DFT results

formula & symmetry & case & measured & functional & remark & result \\
\hline
ZrPt2S2Te4 & P3m1 & I substituting for S (I_S) (site 2 of 2), 1 out of 8 & - & DFT (LDA) & - & D(E) averaged from about 0.4 eV below to about 0.4 eV above EF 0.429 states/eV per atom \\
MnFe5Co6 & C2/m & Pt substituting for Co (Pt_Co) (next to 6 Fe and 2 Mn), 1 out of 12 & - & DFT-PBEsol & - & substitution energy E_sub 0.12 eV \\
Ba8Bi5Te & I-4 & neutral Te-on-Bi antisite (Te_Bi) (site 2 of 2), 28 atoms per supercell & - & HISS & doubtful: the average over energy may be far from the value at the Fermi level itself, and can even change the other way & D(E) averaged from about 0.4 eV below to about 0.4 eV above EF 0.486 states/eV per atom \\
TiO2-II & - & Cu substituting for Ti (Cu_Ti), 1 out of 8 & TiO2 (Pbcn): band gap 3.18 eV (powder, nanostructure, valence-loss EELS and UV-VIS diffuse reflectance) & hybrid DFT (HSE06) & - & calculated largest eigenvalue gap in the neighborhood of the Fermi level 2.084 eV; calculated HOMO-LUMO gap 0.733 eV; net spin magnetic moment per cell 1 μ_B; largest local magnetic moment (spin contribution) 0.493 μ_B \\
AcFBrI & - & nanosheet & - & vdW-DF2 & doubtful & ionisation energy 6.93 eV \\
Mg2Cd5STe6 & Cm & Se substituting for Te (site 5 of 6), 1 in 12 & - & AM05 & doubtful: it includes the strain energy of another functional's geometry & substitution energy E_sub -0.41 eV \\
SnSi2Ge3(110) slab & C2/m & hydrogen-terminated film, 7.9 Å thick & - & hybrid DFT (HSE06) & - & electron affinity (EA) 3.26 eV \\
YPd6Zn5(010) slab & Cmmm & 6.2 Å thick film & - & SOGGA & - & D(E) averaged from about 0.2 eV below to about 0.2 eV above EF 0.442 states/eV per atom \\
Ti3B4 & C2/m & Sn substituting for Ti (Sn_Ti) (7-fold site), 1 out of 15 & - & DFT-PBEsol & - & substitution energy E_sub 3.52 eV \\
MgCd5S4Te2 & Cm & - & - & DFT (r2SCAN) & - & unit-cell edge length a 15.88 Å; unit-cell parameter b 4.307 Å; c-axis lattice parameter 10.19 Å \\
Mg2Cd2S3Te & P3m1 & - & - & DFT-PBEsol & - & lowest zone-center optical phonon frequency (negative if imaginary) 29.47 cm^-1 \\
Zr2Si & I4/mcm & Nb substituting for Si (Nb_Si), 1 out of 8 & - & DFT (r2SCAN) & - & substitution energy E_sub 3.64 eV \\
NaAcTe2(11-20) slab & R-3m & 9.4 Å thick film & - & N12-SX & - & ionisation energy 4.76 eV \\
hexagonal Gd2O3(11-20) slab & P-3m1 & 7.4 Å thick film & - & HISS & - & ionisation energy 5.45 eV \\
TaSi2C3 & Cmc2_1 & - & - & r2SCAN+SOC & - & D(E) averaged from about 0.4 eV below to about 0.4 eV above EF 0.235 states/eV per atom \\
Ti2Ta3Si4 & P2_1/c & - & - & DFT (r2SCAN) & - & atomic volume 15.6 Å³/atom \\
HfPd6Zn5(010) slab & Cmmm & 12.0 Å thick film & - & hybrid DFT (HSE06) & - & calculated band-gap energy 0.00 eV \\
Ca3Mg4La & P4/mmm & (110) surface, 11.1 Å film & - & DFT (r2SCAN) & - & average nearest-neighbor distance ⟨dNN⟩ 3.344 Å; geometric slab thickness excluding atomic radii 8.885 Å; shortest interatomic distance d_min 3.320 Å \\
CuAsO4 & C2/c & neutral Cu-on-As antisite, 36-atom cell, from the pure elements & - & DFT (r2SCAN) & - & E_form 6.24 eV \\
Nb2MoZn & P4/mmm & - & - & hybrid DFT (HSE06) & - & D(E) averaged from about 0.4 eV below to about 0.4 eV above EF 0.396 states/eV per atom \\
Co2PtNi8(001) slab & C2/m & 10.7 Å thick film & - & hybrid DFT (HSE06) & - & vacuum work function 3.98 eV \\
Ti4Mo(001) slab & P2_1/m & 8.0 Å thick film & - & HISS & doubtful: it includes the strain energy of another functional's geometry & surface energy per unit area 1.92 J/m² \\
Na2TlAs(010) slab & P2_1/m & 9.1 Å thick film & - & DFT-PBEsol & - & electron affinity (EA) 3.14 eV \\
CoNiAl6(11-20) slab & R3m & 5.5 Å thick film & - & DFT-PBEsol & - & D(E) averaged from about 0.2 eV below to about 0.2 eV above EF 0.730 states/eV per atom; spin polarization P close to the Fermi level -34.61 %; largest local magnetic moment (spin contribution) 1.612 μ_B \\
Y4Pd3Cu & Pmm2 & - & - & DFT-PBEsol & - & D(E) averaged from about 0.4 eV below to about 0.4 eV above EF 0.675 states/eV per atom \\
ordered Ba0.5Sr2.5Mg2 & P4/mmm & - & - & DFT (r2SCAN) & - & unit-cell edge length a 4.213 Å; c-axis lattice parameter 23.53 Å \\
Ta2Nb2MoSe10 & R3m & neutral Se vacancy (site 8 of 10), 45-atom cell, from the pure elements & - & r2SCAN+D3(BJ)-ATM & doubtful: it includes the strain energy of another functional's geometry & E_form 2.47 eV \\
ordered Na0.8Li0.2I & Immm & neutral I vacancy (V_I) (site 1 of 3), 50 atoms per supercell & - & DFT (r2SCAN) & - & average outward displacement of the defect's nearest neighbors -0.071 Å; maximum host-atom displacement Δr_max 0.258 Å \\
Nb6RuIn & Pm-3 & neutral Nb-on-Ru antisite (Nb_Ru), 32 atoms per supercell & - & rVV10 & - & D(E) averaged from about 0.4 eV below to about 0.4 eV above EF 0.774 states/eV per atom \\
FeCr2Se4(010) slab & C2/m & 7.2 Å thick film & - & HSE12 & - & ionisation energy 5.69 eV \\
Ba2Sc2Sb2P & I4/mmm & - & - & MACE-MPA-0 (machine-learned potential) & - & Hill-averaged shear modulus GH 24.49 GPa; VRH Young's modulus 60.71 GPa; second-order elastic constant C11 105.5 GPa; second-order elastic constant C12 20.76 GPa; second-order elastic constant C13 11.72 GPa; second-order elastic constant C33 63.15 GPa \\
TiCo2Al3 & P4/mmm & neutral Ti-on-Co antisite (Ti_Co), 24 atoms per supercell & - & DFT-PBEsol & - & D(E) averaged from about 0.4 eV below to about 0.4 eV above EF 0.703 states/eV per atom \\